We ran PBE0 on trigonal Ga4TeSeS2 [#156] and found that its calculated largest gap near E_F is 1.844 eV and its calculated energy gap between occupied and unoccupied states is 1.844 eV.
We ran DFT-PBE on a neutral Sn vacancy in SnSi2O6 [C2] (36-atom cell) and found that its calculated largest gap near E_F is 2.303 eV and its calculated energy gap between occupied and unoccupied states is 0.481 eV.
When a Nb dopant on a Zr site in trigonal ZrSn2S4Se2 [#156] (1 out of 4) is calculated with LAK, the calculated largest gap near E_F is 0.438 eV and the calculated energy gap between occupied and unoccupied states is 0.000 eV.
When tetragonal CdMgZn2Se4 [#111] is calculated with HSE06@PBE, the calculated largest gap near E_F is 2.101 eV and the calculated energy gap between occupied and unoccupied states is 2.101 eV.
When BeTeO4 [I-4] is calculated with DFT-HSE06, the calculated largest gap near E_F is 4.749 eV and the calculated energy gap between occupied and unoccupied states is 4.749 eV.
We ran DFT-PBE on cubic ordered Al0.75Ga0.25Sb [#215] and found that its calculated largest gap near E_F is 0.490 eV and its calculated energy gap between occupied and unoccupied states is 0.490 eV.
When a neutral vacant Sn site in rhombohedral SnGeSeTe [#160] (28-atom host supercell) is calculated with rev-vdW-DF2, the calculated largest gap near E_F is 0.620 eV and the calculated energy gap between occupied and unoccupied states is 0.000 eV.
We ran DFT-PBEsol on an As dopant on a S site in rhombohedral CaS [#166] ((111)-oriented, in-plane biaxial strain of +1.2%, 1 of 16 sites doped) and found that its calculated largest gap near E_F is 1.612 eV and its calculated energy gap between occupied and unoccupied states is 0.000 eV. Measurements on undoped CaS (phase not stated) find a band gap of 4.43 eV (2 K, indirect, X-Γ).
We ran DFT-HSE06 on a neutral vacant Si site in beta-Si3N4 [#176] (28-atom host supercell) and found that its calculated largest gap near E_F is 4.160 eV, its calculated energy gap between occupied and unoccupied states is 0.000 eV, its net μ_spin per cell is 2.001 Bohr magnetons and its maximum site-projected spin moment is 0.778 Bohr magnetons. Measurements on undoped Si3N4 (amorphous) find a band gap of 5.0 eV (approximate value).
We ran DFT-PBEsol on a Sn dopant on an In site (site 2 of 2) in rhombohedral ScInO3 [#148] (dopant: Sn, 12.5%) and found that its calculated largest gap near E_F is 2.636 eV and its calculated energy gap between occupied and unoccupied states is 0.000 eV.
When GeSi3 [P2/m] is calculated with DFT-r2SCAN, the calculated largest gap near E_F is 0.422 eV and the calculated energy gap between occupied and unoccupied states is 0.422 eV.
When monoclinic GeSi2N4 [#11] is calculated with HSE03, the calculated largest gap near E_F is 5.017 eV and the calculated energy gap between occupied and unoccupied states is 5.017 eV.
We ran DFT-r2SCAN on a neutral vacant Hf site (site 1 of 2) in orthorhombic ordered Hf0.75Zr0.25O2 [#38] (24-atom host supercell) and found that its calculated largest gap near E_F is 2.986 eV and its calculated energy gap between occupied and unoccupied states is 0.791 eV.
When a F dopant on an O site (site 3 of 4) in monoclinic CsHSO4 (1 out of 16) is calculated with HSE06@PBE, the calculated largest gap near E_F is 3.263 eV, the calculated energy gap between occupied and unoccupied states is 2.805 eV, the net μ_spin per cell is 1 Bohr magnetons and the maximum site-projected spin moment is 0.242 Bohr magnetons.
We ran DFT-r2SCAN on a neutral Cu interstitial defect in tetragonal Ba2F2BrCl [#99] (24-atom host supercell) and found that its calculated largest gap near E_F is 2.757 eV and its calculated energy gap between occupied and unoccupied states is 0.000 eV.
When Ge substituting for Ga in TlGaSeTe [P-6m2] (1 in 8) is calculated with revPBE+D3(BJ), the calculated largest gap near E_F is 0.354 eV and the calculated energy gap between occupied and unoccupied states is 0.000 eV.
We ran DFT (LDA) on a neutral Ge-on-Sb antisite in hexagonal Ge2Sb2Te5 [P-3m1] (36-atom cell) and found that its calculated largest gap near E_F is 0.356 eV and its calculated energy gap between occupied and unoccupied states is 0.000 eV. When undoped Ge2Sb2Te5 (hexagonal, P-3m1) is measured, the optical gap is 0.5 eV.
We ran PBE0@PBE on P substituting for N in BC2N [P2221] (under -0.8% of biaxial strain in the (010) plane, 1 in 8) and found that its calculated largest gap near E_F is 3.235 eV and its calculated energy gap between occupied and unoccupied states is 3.235 eV. As measured, undoped BC2N (phase not stated) has a band gap of 2.0 eV.
We ran DFT-PBEsol on a Ga dopant on a Zn site (site 1 of 2) in 4H-ZnS [#186] (1 out of 16) (remark: doubtful: the moment doesn't fit the electron count, so bands are partly filled on this k-mesh) and found that its calculated largest gap near E_F is 1.619 eV and its calculated energy gap between occupied and unoccupied states is 0.000 eV. Experiment gives undoped ZnS (4H, P63mc) a band gap of 3.85 eV.
We ran DFT-HSE06 on Zn substituting for In (site 3 of 4) in In5Sc3N8 [Cmm2] (20% Zn) and found that its calculated largest gap near E_F is 1.677 eV and its calculated energy gap between occupied and unoccupied states is 0.000 eV.
When a neutral vacant S site in defect chalcopyrite CdAl2S4 (35-atom host supercell) is calculated with DFT-PBE, the calculated largest gap near E_F is 2.280 eV and the calculated energy gap between occupied and unoccupied states is 2.280 eV. Experimentally, undoped CdAl2S4 (tetragonal, I-4) has a band gap of 4.2 eV (approximate).
We ran DFT-r2SCAN on a neutral N vacancy (site 1 of 4) in ScAl5N6 [R3] (24-atom cell) and found that its calculated largest gap near E_F is 2.638 eV and its calculated energy gap between occupied and unoccupied states is 0.000 eV.
When a neutral vacant Ga site (site 5 of 6) in trigonal ordered GaP0.5As0.5 [#156] (36-atom host supercell) is calculated with DFT-PBE, the calculated largest gap near E_F is 0.924 eV and the calculated energy gap between occupied and unoccupied states is 0.000 eV. In experiments on undoped GaP0.5As0.5 (alloy, F-43m), the band gap is 2.05 eV.
When a neutral S vacancy (site 1 of 4) in Cd3S2Se [P3m1] (36-atom cell) is calculated with DFT-PBEsol, the calculated largest gap near E_F is 0.686 eV and the calculated energy gap between occupied and unoccupied states is 0.686 eV.
When trigonal LiInTe2 [#156] is calculated with r²SCAN0, the calculated largest gap near E_F is 1.560 eV and the calculated energy gap between occupied and unoccupied states is 1.560 eV. As measured, LiInTe2 (tetragonal, I-42d) has a band gap of 1.5 eV (direct).
We ran PBE0@PBE on a sheet of Mo3S4Se2 and found that its calculated largest gap near E_F is 2.742 eV and its calculated energy gap between occupied and unoccupied states is 2.742 eV.
We ran DFT-PBEsol on a neutral Ni vacancy (site 2 of 2) in NiP2O6 [C2/c] (36-atom cell) and found that its calculated largest gap near E_F is 3.138 eV and its calculated energy gap between occupied and unoccupied states is 0.000 eV.
When monoclinic ZrSe2 [#14] is calculated with DFT (LDA), the calculated largest gap near E_F is 0.290 eV and the calculated energy gap between occupied and unoccupied states is 0.290 eV. As measured, ZrSe2 (P-3m1) has a band gap of 1.18 eV.
We ran HSEsol on a Ba dopant on a Rb site in rhombohedral RbLuSe2 [#166] (1 out of 7) and found that its calculated largest gap near E_F is 2.294 eV, its calculated energy gap between occupied and unoccupied states is 0.000 eV and its maximum site-projected spin moment is 0.100 Bohr magnetons.
When a Hf dopant on an In site (site 1 of 2) in tetragonal ZnIn2Se4 [#82] (doped with 10% hafnium and biaxially strained by -1% in the (001) plane) is calculated with DFT-HSE06, the calculated largest gap near E_F is 1.692 eV and the calculated energy gap between occupied and unoccupied states is 0.000 eV. Experiment gives undoped ZnIn2Se4 (defect chalcopyrite, I-4) a band gap of 1.82 eV (298 K).
When Ga2InN3 [R3] is calculated with HSE06@PBE, the calculated largest gap near E_F is 1.952 eV and the calculated energy gap between occupied and unoccupied states is 1.952 eV.
We ran DFT-PBE on a Ge dopant on a P site (next to 1 Al and 3 In) in trigonal In2AlP3 [#156] (1 out of 12) (remark: doubtful: the moment doesn't fit the electron count, so bands are partly filled on this k-mesh) and found that its calculated largest gap near E_F is 0.475 eV and its calculated energy gap between occupied and unoccupied states is 0.000 eV.